With r2SCAN meta-GGA, we obtain for GeIBr (space group P3m1) a r2SCAN Eg w/o SOC of 2.40 eV.

With r2SCAN+rVV10, we obtain for K4Y3ScS8 (space group R-3m, rhombohedral) an energy separation between the two highest valence bands of 0.00 eV.

With r2SCAN meta-GGA, we obtain for La3Cu3Au (space group Imm2, orthorhombic) (remark: metallic, and in good metals electrons carry most of the heat) a ratio of bulk modulus to shear modulus of 4.14, a longitudinal wave velocity of 3.08 km s⁻¹, a transverse sound velocity of 1.32 km s⁻¹, an average acoustic velocity of 1.49 km s⁻¹, a Debye temperature of 153 K and a minimum lattice thermal conductivity of 0.38 W/(m K).

With r2SCAN meta-GGA, we obtain for Hf3Ti2Pt3 (space group P63/mcm, hexagonal) an unsigned on-site spin magnetic moment (Ti, w/ SOC) of 0.32 Bohr magnetons.

Calculations on K5In3F14 (space group P4/mnc, tetragonal) with r2SCAN meta-GGA yield a K 3p electron count per atom (filled states) of 6.0, a DOS-weighted average of E − E_VBM over occupied K 3p states of -9.19 eV, an In 5s electron count per atom (filled states) of 0.4, a DOS-weighted average of E − E_VBM over occupied In 5s states of -3.87 eV, an In 5p electron count per atom (filled states) of 0.5 and a DOS-weighted average of E − E_VBM over occupied In 5p states of -2.22 eV.

Calculations on TlCa2MnCl8 (space group P2/m, monoclinic) with r2SCAN+U+rVV10 yield a net magnetization of 0.00 μ_B/atom.

With r2SCAN meta-GGA, we obtain for CaAgGa (space group Imm2, orthorhombic) an ε′(633 nm) of -6.2 and an imaginary permittivity ε″ at 633 nm of 21.

Calculations on Ti6FeSb2 (space group P-62m, hexagonal) with r2SCAN meta-GGA yield a site-resolved magnetic moment (Fe) of 1.50 Bohr magnetons.

With r2SCAN shifted to the HSE06 gap, we obtain for Rb2NaRuF6 (space group Fm-3m, cubic) a long-wavelength refractive index of 1.52, an ε∞ of 2.32, a n(589 nm) of 1.53, a direct optical absorption onset E_onset at 1 μm⁻¹ of 4.11 eV, a calculated optical absorption onset relative to Eg of 1.41 eV and a direct optical absorption onset E_onset at 10 μm⁻¹ of 7.36 eV.

With r2SCAN+rVV10, we obtain for Rb3ScAs2 (space group Ibam, orthorhombic) an elastic stiffness constant C11 of 27.2 GPa, an elastic stiffness constant C12 of 12.5 GPa, an elastic stiffness constant C13 of 7.0 GPa, an elastic stiffness constant C22 of 31.3 GPa, an elastic stiffness constant C23 of 14.2 GPa and an elastic stiffness constant C33 of 48.0 GPa.

With r2SCAN meta-GGA, we obtain for Pt4InB (space group C2/c, monoclinic) a reflectance at a wavelength of 450 nm of 45 %, a reflectance at a wavelength of 550 nm of 50 %, a reflectance at a wavelength of 633 nm of 55 % and a reflectance at a wavelength of 650 nm of 56 %.

Calculations on C2H5Li2NO6S (space group Pna21, orthorhombic) with r2SCAN+rVV10 yield a mean atomic volume of 8.9 Å³ per atom. As measured, it has a volume of 9.25 Å³/atom (293 K, diffraction).

With r2SCAN meta-GGA, we obtain for Ca2NiCu3Ga4 (space group P-4m2) a mean atomic volume of 17.1 Å³ per atom.

Calculations on Cs5UO6 (space group C2/m, monoclinic) with r2SCAN meta-GGA yield a NN U–O separation of 2.06 Å and a NN Cs–O separation of 2.92 Å.

With r2SCAN+rVV10, we obtain for SrScAs (space group I4/mmm, tetragonal) an unscreened free-electron (Drude) plasma energy of 2.23 eV, a minimum unscreened ħω_p over polarizations of 0.93 eV, a lowest volume plasmon energy Ep of 13.79 eV, an absorptance averaged over the solar spectrum in the opaque limit of 67 %, a visible light transmittance of a 10 nm film of 59 % and a spectral width of the hyperbolic regime of 0.14 eV.

Calculations on Ba4Mg3Ga (space group P4/mmm, tetragonal) with r2SCAN meta-GGA yield a mean atomic volume of 39.6 Å³ per atom.